Task: estimate the r²SCAN result for cubic NiP2 in Pa-3, no. 205.
Answer: volume 13.4 Å³/atom
In experiments on NiP2 (C2/c), the volume is 14.59 Å³/atom (diffraction).

Q: What does r2SCAN+rVV10 give for Cd2HfO4 in C2/m, no. 12 ((001) in-plane biaxial strain of +2.25%)?
A: The volume is 13.6 Å³/atom.

Task: estimate the LDA result for In2AlGaS4 in I-42m, no. 121.
Answer: volume 21.3 Å³/atom

Task: estimate the HSE03 result for RhIn2 in I4/mcm, no. 140.
Answer: volume 20.2 Å³/atom